DFT results

At the r²SCAN+U+rVV10 shifted to the HSE06 gap level, Rb2WBr4F2 [C2/m] shows a refractive index at 589 nm in a direction 50° from the a axis of 1.78, a refractive index n for 589 nm light polarised at 37° to the c axis of 2.00 and a real part of the refractive index at 589 nm with the electric field 8° off the b axis of 2.06.
At the r2SCAN level, Mg14AlBi [Amm2] shows a main component Vzz of the EFG tensor at Al of 1.90 ×10²¹ V/m², a (Vxx − Vyy)/Vzz at the Al site of 0.00, an Al quadrupolar coupling constant CQ (absolute value) of 6.74 MHz, a highest nuclear quadrupole resonance frequency of aluminum of 2.02 MHz, a main component Vzz of the EFG tensor at Bi of -11.4 ×10²¹ V/m² and a (Vxx − Vyy)/Vzz at the Bi site of 0.46.
According to r2SCAN, Zn₂RhMg [I4/mmm] has a ħω_p (intraband, unscreened) of 5.75 eV, a smallest principal Drude plasma energy ħω_p of 5.54 eV, a lowest plasmon frequency of 14.84 eV, a −ε1/ε2 at 633 nm of 0.39, an opaque-surface solar absorptance α_sol of 43 % and a VLT (10 nm film) of 37 %.
At the r2SCAN level, Sn₃AgCa₄ [P4/mmm] shows an average volume per atom of 27.4 A^3/atom.
According to r²SCAN+rVV10, C₁₅H₂₂AlNO [P1̄] has an E_hull of 244 meV/atom, a cohesive energy of the solid of 4.57 eV atom⁻¹ and a volumetric mass density of 1.22 g/cm^3.
At the r2SCAN level, FeAsO [P21/c] shows a main component Vzz of the EFG tensor at Fe of -9.48 ×10²¹ V/m², a (Vxx − Vyy)/Vzz at the Fe site of 0.60, a main component Vzz of the EFG tensor at As of 29.8 ×10²¹ V/m², a (Vxx − Vyy)/Vzz at the As site of 0.59, an As quadrupolar coupling constant CQ (absolute value) of 224 MHz and a highest nuclear quadrupole resonance frequency of arsenic of 118 MHz.
At the r2SCAN level, GeSe [Pmmn] shows a minimum Ge–Se interatomic distance of 2.59 Å.
According to r²SCAN with spin–orbit coupling, PdCs₂Br₄Cl₂ [I4/mmm] has a valence-band spin splitting Δv of 0.00 meV, a valence-band spin-splitting strength αv of 0.00 eV Å, a conduction-band spin splitting of 0.00 meV and a linear spin-splitting coefficient of the conduction band of 0.00 eV Å.
At the r2SCAN level, Mo₆NbTa [Amm2] shows a N_5d(EF) of Ta in states/(eV·Ta atom) of 0.28, a N_4d(EF) of Nb in states/(eV·Nb atom) of 0.32 and a N_4d(EF) of Mo in states/(eV·Mo atom) of 0.35.
At the r²SCAN+U level, cubic perovskite MnRbCl₃ shows a mean Bader charge on rubidium atoms of 0.89 e, a mean Bader charge on manganese atoms of 1.47 e and a mean Bader charge on chlorine atoms of -0.79 e.
According to r2SCAN, Fe₆Ti₅Sc [Immm] has a reflectivity (450 nm) of 59 %, a reflectivity (550 nm) of 59 %, a reflectivity (633 nm) of 59 % and a reflectivity (650 nm) of 59 %.
At the r2SCAN level, InSrBa₃ [C2/m] shows an E_form of -0.25 eV atom⁻¹.
According to r²SCAN+U, W₂CoLa₂Sr₂O₁₂ [R3̄m] has a magnetic moment at the Co site of 2.59 μ_B.
According to r2SCAN, Ga₃Co₄Hf [P4/mmm] has a d ln M/d ln V of 2.14 and a K of 167 GPa.
At the r2SCAN level, Rh₂Ca₂As [C2/c] shows a main component Vzz of the EFG tensor at Ca of 3.72 ×10²¹ V/m², a (Vxx − Vyy)/Vzz at the Ca site of 0.85, a Ca quadrupolar coupling constant CQ (absolute value) of 3.67 MHz, a highest nuclear quadrupole resonance frequency of calcium of 0.725 MHz, a main component Vzz of the EFG tensor at Rh of -12.1 ×10²¹ V/m² and a (Vxx − Vyy)/Vzz at the Rh site of 0.51.
According to HSE06, Fe₂Cu₂Ge₄O₁₃ [P2₁/m] has a largest sphere-integrated Fe moment magnitude of 4.04 μ_B and a largest sphere-integrated Cu moment magnitude of 0.76 μ_B. In experiments on it, the ordered moment is 3.62 μB (monoclinic, antiferromagnetic state, for Fe, 1.5 K, neutron diffraction) and the ordered moment is 0.38 μB (monoclinic, antiferromagnetic state, for Cu, 1.5 K, neutron diffraction).
According to r2SCAN, PuYSrO₆ [P3̄1c] has a size of the spin moment per plutonium atom with spin-orbit interaction included of 1.06 μ_B and a net spin magnetic moment including spin–orbit interaction of 0.96 μB per formula unit.
According to r2SCAN, LaMgPt2Zn2 [P-3m1] has a CIELAB lightness L* of 82, a CIELAB red-green coordinate a* of -1, a colour coordinate b* of 16 and a CIELAB chroma C* of 16.
At the r2SCAN level, Ga4Al3 [C2/m] shows a CIELAB lightness L* of 96, a CIELAB red-green coordinate a* of 0.00, a colour coordinate b* of 0.00 and a CIELAB chroma C* of 0.00.
According to r2SCAN, AuRu₄Sc₅ [P4/mmm] has a σ_abs/V for a small spherical nanoparticle in water at λ = 400–700 nm of 15 μm²/μm³ and a σ_abs/V for a small spherical nanoparticle in water at λ = 700–1350 nm of 7.8 μm²/μm³.
At the r2SCAN level, Pt₃Ni₃Sc₂ [Pmmm] shows an ωp of 3.98 eV, a Fermi-surface rms average of vF of 4.00 ×10⁵ m/s, a ρ·λ of 15.1 ×10⁻¹⁶ Ω m², a minimum plasma frequency of 3.30 eV, an ωp,max of 4.37 eV and a figure of merit ρλ along the optimal transport axis of 12.8 ×10⁻¹⁶ Ω m².
At the r2SCAN level, YNi3Ga4 [P4/mmm] shows a reflectivity (450 nm) of 50 %, a reflectivity (550 nm) of 57 %, a reflectivity (633 nm) of 59 % and a reflectivity (650 nm) of 59 %.
According to r²SCAN+rVV10, Nd₅Sb₃ [P6₃/mcm] has an E_form of -1.16 eV atom⁻¹.
According to r2SCAN, ReSc₂Si₂ [P4/mbm] has a DOS at the Fermi level of 0.39 per eV per atom.